HISS run on In2NbRh4V3 in Amm2, no. 38 finished: calculated bandgap = 0.00 eV
PBEsol run on AgRhSr4, (010) film, about 14 Å thick (on the ordered crystal's own axes), with Ca for the outermost Sr finished: calculated bandgap = 0.00 eV
HISS+SOC run on CsHSe, (100) film, about 10 Å thick (on the ordered crystal's own axes), with Na for the outermost Cs finished: calculated bandgap = 3.82 eV
HSE06 run on ordered InP0.4As0.6 in C2, no. 5 finished: calculated bandgap = 0.74 eV; vs expt.: InP0.4As0.6 (alloy, F-43m): band gap 0.79 eV (film, 77 K, photoluminescence)
TASK run on Cu2HgGeS4 in Fmm2 finished: calculated bandgap = 0.75 eV; vs expt.: Cu2HgGeS4 (high-temperature orthorhombic, Pmn21): band gap 1.6 eV
HSE06 run on Ca3CrN3 in Cmcm (remark: doubtful) finished: calculated bandgap = 1.24 eV
HSE12s run on AlGaIn3N5 in Imm2, no. 44 finished: calculated bandgap = 1.55 eV
rVV10 run on S4Se2Sn3 in R3, no. 146, sheet, 3 layers finished: calculated bandgap = 0.79 eV
N12-SX run on TiSiSb in P4/nmm finished: calculated bandgap = 0.00 eV
evGW0@r2SCAN run on ordered AlSb0.5P0.5 in P-4m2, no. 115 finished: calculated bandgap = 1.44 eV
HISS+SOC run on BaGaHSn(11-20) in P3m1, no. 156, 6.8 Å film (remark: doubtful: the cells may differ in a second way, such as a distortion that only some of them made, so their differences needn't come from the stated change) finished: calculated bandgap = 0.27 eV
TASK run on ordered MgSe0.5Te0.5(11-20) in R3m, no. 160, 10.9 Å film finished: calculated bandgap = 3.93 eV
HSEsol run on Rh3Si(101) in I4/mcm, no. 140, 6.5 Å film finished: calculated bandgap = 0.00 eV
HSE06 run on Mg2O3Zn(010) in Cmmm, no. 65, 12.7 Å film finished: calculated bandgap = 3.18 eV
HSE06 run on Au4Ta in I4/m, no. 87 finished: calculated bandgap = 0.00 eV
HISS run on Ir8Nb(110) in I4/mmm, no. 139, 5.8 Å film finished: calculated bandgap = 0.00 eV
HISS+SOC run on Cu3La4Pt in Pmm2, no. 25 finished: calculated bandgap = 0.00 eV
HSE06 run on Li3O4Ta in C2/m, no. 12 finished: calculated bandgap = 4.06 eV; vs expt.: Li3O4Ta (alloy, Fm-3m): band gap 4.65 eV
HSE06 run on CdO(10-10) in P63/m, no. 176, 19.7 Å film finished: calculated bandgap = 1.32 eV; vs expt.: bulk CdO (phase not stated): optical gap 2.1 eV (table mostly from optical gaps)
r²SCAN run on ordered Sc0.4In0.6N(11-20) in R3m, no. 160, 5.2 Å film finished: calculated bandgap = 0.91 eV
r2SCAN+SOC run on LaSeSn(100) in P4/nmm, no. 129, 12.5 Å film finished: calculated bandgap = 0.00 eV
HSE06 run on Mg3Se3TeZn in Pm, no. 6 finished: calculated bandgap = 2.82 eV
rMS-RPBEl run on Ta8V(110) in I4/mmm, no. 139, 13.8 Å film finished: calculated bandgap = 0.00 eV
LDA run on La2ScZn(110) in P4mm, no. 99, 5.0 Å film finished: calculated bandgap = 0.00 eV